Computed values

As measured, SrPd2 (Fd-3m) has a volume of 19.77 Å³/atom (diffraction). When cubic Laves phase SrPd2 is calculated with DFT-PBE, the cell volume per atom is 20.8 Å^3/atom. We ran PBE+U on SrGdO2Br (space group Cmcm) and found that its unit-cell parameter a is 5.881 Å, its cell parameter along the b axis is 13.24 Å and its lattice parameter c is 5.800 Å. When tetragonal Hf2 In1 K1 O6 (space group P4/mmm) is calculated with PET-MAD-S 1.6 (machine-learned potential), the cell volume per atom is 13.6 Å^3/atom. When orthorhombic Ge1 O8 Si3 (space group Immm) (ε_biax = +1.5% in the (001) plane) is calculated with GW (G0W0 from PBEsol), the calculated VBM–CBM gap is 6.16 eV.